Computed values

Crystal, Symmetry, Case, Functional, Remark, Result, observed
Zn3HgTe4(010) surface, "Cm, no. 8", 6.5 Å film, r2SCAN, -, surface energy 0.28 J m⁻², -
Cr6ZrGe6(10-11) surface, "P6/mmm, no. 191", 11.5 Å film, HSE06, -, workfunction 4.63 eV, -
scheelite-type MoCaO4, -, "Ru at the Mo position, 1 in 4", r2SCAN, -, theoretical widest band gap in the vicinity of the Fermi level 1.136 eV; theoretical HOMO-LUMO gap 1.054 eV, "undoped MoCaO4 (I41/a): band gap = 3.87 eV (powder, optical band gap)"
Mg3Ag3Sn, P63/m, -, r²SCAN+SOC, -, "near-Fermi-level density of states (DOS, window half-width ≈ 0.4 eV) 0.261 states/eV per atom", -
rock-salt InAs, Fm-3m, "Ni substituting for In, 1 in 16", HSE06, doubtful, ΔE_sub 0.07 eV, -
NbCuCs2S4, "Fddd, no. 70", -, PET-OMat-S (machine-learned potential), -, θD^el 148.3 K, -
AlCu2Zr5, "C2/m, no. 12", "Ga at the Al position, 1 in 4", r2SCAN, -, "near-Fermi-level density of states (DOS, window half-width ≈ 0.4 eV) 0.815 states/eV per atom", -
CuRh8(110) surface, "I4/mmm, no. 139", 16.9 Å film, PBEsol, -, theoretical Eg 0.00 eV, -
Ca2Pd3Zn, R-3m, "neutral Ca vacancy, 24-atom cell, from the pure elements", optB88-vdW, doubtful: it includes the strain energy of another functional's geometry, E_f 1.57 eV, -
AuNaSe2(010) surface, "P21/c, no. 14", 16.7 Å film, r2SCAN, -, mean NN distance 2.584 Å; distance between the top and bottom atomic planes of the slab 15.41 Å; closest atom–atom distance 2.359 Å, -
Ni3Ti2Si4, "P-3m1, no. 164", "Hf at the Ti position, 1 in 8", r2SCAN, -, "near-Fermi-level density of states (DOS, window half-width ≈ 0.4 eV) 0.382 states/eV per atom", -
IrFe4, -, "slab model of the (110) surface, about 9 Å thick ({310} on the underlying cubic axes), with Ru for the outermost Fe", r2SCAN, -, theoretical Eg 0.00 eV, -
PdSr2Ba(001) surface, "Cmcm, no. 63", 15.5 Å film, HSE06, -, "near-Fermi-level density of states (DOS, window half-width ≈ 0.2 eV) 0.586 states/eV per atom", -
LiNbO3-type SnZnO3, -, "Re at the Sn position, 1 in 8", r²SCAN+D3(BJ), -, ΔE_sub 1.70 eV, -
CsHF, "C2/m, no. 12", "Cl at the F position, 1 in 8", HSE06, -, theoretical widest band gap in the vicinity of the Fermi level 5.952 eV; theoretical HOMO-LUMO gap 5.952 eV, -
AcCsCl4, "Fd-3m, no. 227", -, PET-MAD-S 1.6 (machine-learned potential), -, E_form -2.57 eV atom⁻¹, -
CsRbMgCdSb2, Pmm2, -, LDA, -, atomic volume 33.2 Å^3/atom, -
AgPd7, "Fm-3m, no. 225", "neutral Ag vacancy defect, 32-atom cell", WC, -, "near-Fermi-level density of states (DOS, window half-width ≈ 0.4 eV) 1.426 states/eV per atom", -
Cu2ZnSnS4, I-42m, "Ti substituting for Cu, 1 in 8", BEEF-vdW, "doubtful: the moment doesn't fit the electron count, so bands are partly filled on this k-mesh", theoretical HOMO-LUMO gap 0.000 eV, -
CdTlSbCl6, "P312, no. 149", -, SCAN, -, theoretical min. direct gap 3.397 eV, -
AgFeKF6, "C2, no. 5", "neutral F vacancy defect (site 3 of 3), 27-atom cell", TASK, -, maximum site-projected spin moment 4.355 μ_B, -
ZnSnSbBi, -, "slab model of the (11-20) surface, about 9 Å thick (on the ordered crystal's own axes), with P for the outermost Bi", BEEF-vdW, -, E_vac − E_VBM 4.88 eV, -
Pt2CuAl, I4/mmm, "Sn substituting for Al, 1 in 8", AM05, doubtful: it includes the strain energy of another functional's geometry, ΔE_sub 1.46 eV, -
baddeleyite-type TiO2, "P21/c, no. 14", "Mg at the Ti position, 1 in 8", r2SCAN, doubtful, ΔE_sub 6.38 eV, -